Computed values

Calculations on beryllia [P63mc, #186] with r2SCAN yield a formation energy of -2.98 eV per atom. In experiments on BeO (α, P63mc), the formation enthalpy is -145.4 kcal/mol (298 K).

Calculations on silicon ditelluride [P-3m1, #164] with vdW-DF-cx yield a formation energy of 0.03 eV per atom.

With r2SCAN, we obtain for SnGaCo [F-43m, #216] a formation energy of 0.00 eV per atom.

Calculations on Ga6Ir4MnGe2 [I4122, #98] with r2SCAN yield a formation energy of -0.33 eV per atom.

Calculations on tetragonal palladium(II) oxide with r2SCAN yield a formation energy of -0.59 eV per atom. In the lab, it shows a formation enthalpy of -116 kJ/mol (298 K, Kubaschewski thermochemical tables).

With r²SCAN+rVV10, we obtain for ZrNb5InSb [Pmm2] a formation energy of -0.21 eV per atom.

With HSE06, we obtain for Mo2NaO4 [P-1, #2] a formation energy of -1.90 eV per atom.

Calculations on HfSnS4 [P2/m] with HSE06+D3 yield a formation energy of -1.08 eV per atom.

With r2SCAN, we obtain for RuReSc2 [P4/mmm, #123] a formation energy of -0.15 eV per atom.

With r2SCAN, we obtain for Ir2Pt6BeSi3 [P-4m2] a formation energy of -0.73 eV per atom.

Calculations on Ti2SiN [P63/mmc, #194] with r2SCAN yield a formation energy of -1.31 eV per atom.

With r2SCAN, we obtain for MgLa3H4 [P4/mmm, #123] a formation energy of -0.56 eV per atom.

With rev-vdW-DF2, we obtain for Ba3BiC3H3TeIF6 [P3] (no spin) a formation energy of -2.09 eV per atom.

With r²SCAN+U, we obtain for Fe3Ge2O8 [Pnnm] a formation energy of -1.72 eV per atom.

Calculations on Zr2Be3O7 [P-421m, #113] with r2SCAN yield a formation energy of -3.25 eV per atom.

Calculations on NbMo2 [I4/mmm] with r2SCAN yield a formation energy of -0.12 eV per atom.